Simulation summary

Within DFT (r2SCAN), Rb4Mg3F10 (space group I4/mmm) is found to have a G of 31.7 GPa and a Young's modulus (Y) of 81 GPa. The (0001) surface of Ti2V4O9 (space group P-3c1) was studied in the study of adsorption in HSE06 (starting from r2SCAN+rVV10's structures), where its Ead of H using HSE06 equals -0.25 eV. 2H delafossite AgInO2 was studied in hybrid DFT (HSE06), where its computed direct gap Eg^dir equals 2.52 eV. Experiment gives AgInO2 (3-layer polytype, R-3m) a smallest direct gap of 3.0 eV (powder, diffuse reflectance). Within vdW-DF-cx, GeAs2Se4 (space group R-3m) is found to have a mean atomic volume of 22 Å3/atom.